Simulation summary

When CuBr-V is calculated with GGA-PBE (remark: doubtful: the gap is so narrow that the bands may be crossed or inverted), the calculated min. direct gap is 0.099 eV. In experiments on CuBr (zinc blende, F-43m), the band gap is 3.05 eV (298 K). We ran GGA-PBE on ordered Ga<sub>0.8</sub>Al<sub>0.2</sub>As (space group #8) (-2% [010] uniaxial strain) and found that its longest Al bond length in the first coordination shell is 2.483 angstrom and its average transverse strain is 0.451 %. We ran GGA-PBE on AuC<sub>6</sub> (space group #191) (3 GPa) (remark: doubtful: it relaxed to a cell whose proportions differ from the given one's by over 8%) and found that its near-Fermi-level density of states (DOS, window half-width ≈ 0.2 eV) is 0.196 states/eV per atom. We ran LAK on LiMgPt4 (space group P-6) (remark: doubtful: it includes the strain energy of another functional's geometry) and found that its ΔH<sub>f</sub> is -0.54 eV atom⁻¹. We ran DFT-LDA on ordered TiNiGe<sub>0.25</sub>Si<sub>0.75</sub> (space group #6) (shear strain of +6.75% between the [010] and [001] directions) and found that its near-Fermi-level density of states (DOS, window half-width ≈ 0.4 eV) is 0.504 states/eV per atom, its energy difference ΔE with respect to the unstrained lattice is 21.19 meV per atom and its shear stress τ is 8.000 GPa. When IrAgCuAl<sub>9</sub> (space group #99) ((001)-plane biaxial strain: +2.25%, cell clamped out of plane) is calculated with GGA-PBEsol, the nearest-neighbor distance averaged over all atoms is 2.766 angstrom, the shortest bond length from Ag to its first coordination sphere is 2.842 angstrom and the longest Ag bond length in the first coordination shell is 2.932 angstrom. We ran DFT-LDA on Be<sub>2</sub>Hf<sub>2</sub>AlSb (space group #187) ((0001)-plane biaxial strain: +1.6%, cell clamped out of plane) and found that its calculated band gap is 0.00 eV. When h-BN (space group #194) (-0.8% [11-20] uniaxial strain) is calculated with GGA-PBEsol, the calculated min. direct gap is 3.496 eV. When BN (hexagonal (layered), P63/mmc) is measured, the smallest direct gap is 6.42 eV (film, 300 K, photocurrent excitation spectroscopy). When SiSe<sub>2</sub> (space group #5) (biaxial ε<sub>∥</sub> = +2%, (001) plane) is calculated with GGA-PBEsol, the longest Si bond length in the first coordination shell is 2.336 angstrom and the (001) out-of-plane strain is -0.874 %. When a sheet of GeBiInTe4 is calculated with GGA-PBEsol (remark: doubtful), the E<sub>vac</sub> − E<sub>CBM</sub> is 4.92 eV. When ordered W<sub>0.8</sub>Mo<sub>0.2</sub>N (space group #187) is calculated with PET-OMAD-S (machine-learned potential), the single-crystal elastic constant C44 is 80.81 GPa. We ran GGA-PBEsol on ZrTi<sub>2</sub>VO<sub>8</sub> (space group #8) (remark: doubtful: the gap is so narrow that the bands may be inverted) and found that its hole effective mass (harmonic mean over directions) is 3.912 m0. When CuScHfTiO<sub>6</sub> (space group #146) is calculated with r2SCAN meta-GGA, the V/N is 11.4 A^3/atom. When monoclinic HfO2 (space group P21/c) (-1.5% biaxial strain in the (100) plane, other dimensions held) is calculated with LDA (VWN), the average electron effective mass is 1.37 m0. We ran PET-MAD-S 1.6 (machine-learned potential) on TaAl<sub>5</sub> (space group #182) and found that its G<sub>H</sub> is 64.62 GPa, its Hill-averaged Young's modulus is 161.4 GPa, its single-crystal elastic constant C11 is 172.5 GPa, its single-crystal elastic constant C12 is 73.47 GPa, its single-crystal elastic constant C13 is 57.96 GPa and its single-crystal elastic constant C33 is 249.1 GPa. We ran rigid-ion Morse (force field) on MgCo<sub>4</sub>O<sub>5</sub> (space group #160) and found that its G<sub>H</sub> is 32.29 GPa, its Hill-averaged Young's modulus is 88.85 GPa, its single-crystal elastic constant C11 is 183.8 GPa, its single-crystal elastic constant C12 is 94.77 GPa, its single-crystal elastic constant C13 is 78.84 GPa and its single-crystal elastic constant C33 is 199.7 GPa. When Fe<sub>2</sub>CoPt (space group #25) ((001)-plane biaxial strain: +1.6%, cell clamped out of plane) is calculated with PBE+rVV10L, the total magnetic moment per atom is 1.97 μB per atom. We ran PW91 on HfNb3N4 (space group R-3m) (remark: doubtful: it includes the strain energy of another functional's geometry) and found that its ΔH<sub>f</sub> is -1.39 eV atom⁻¹. We ran r2SCAN+rVV10 on Sn2Ge7Pb3 (space group P3m1) and found that its calculated band gap is 0.00 eV. We ran HSE06@PBE on a 2D form of Bi<sub>5</sub>SbSeTe<sub>8</sub> (in-plane ε<sub>xx</sub> = ε<sub>yy</sub> = -2%) and found that its E<sub>vac</sub> − E<sub>CBM</sub> is 4.05 eV. When Fe<sub>5</sub>Co<sub>2</sub>Pt<sub>2</sub>Pd (space group #123) is calculated with PET-OMat-S (machine-learned potential), the ΔH<sub>f</sub> is -0.11 eV atom⁻¹. We ran GGA-PBE on AlB2-type YB<sub>2</sub> (space group #191) (biaxial ε<sub>∥</sub> = +1%, (0001) plane) and found that its lowest optical phonon frequency at Γ (imaginary shown as negative) is 346.0 cm^-1. We ran GW (G0W0 from PBE) on wurtzite MgO (biaxial ε<sub>∥</sub> = +3%, (11-20) plane) and found that its calculated band gap is 5.54 eV. In experiments on unstrained MgO (Fm-3m), the band gap is 7.8 eV. We ran revPBE on Ga<sub>2</sub>Al<sub>2</sub>N<sub>3</sub>As (space group #8) (biaxial ε<sub>∥</sub> = +3%, (010) plane) and found that its near-Fermi-level density of states (DOS, window half-width ≈ 0.2 eV) is 0.088 states/eV per atom.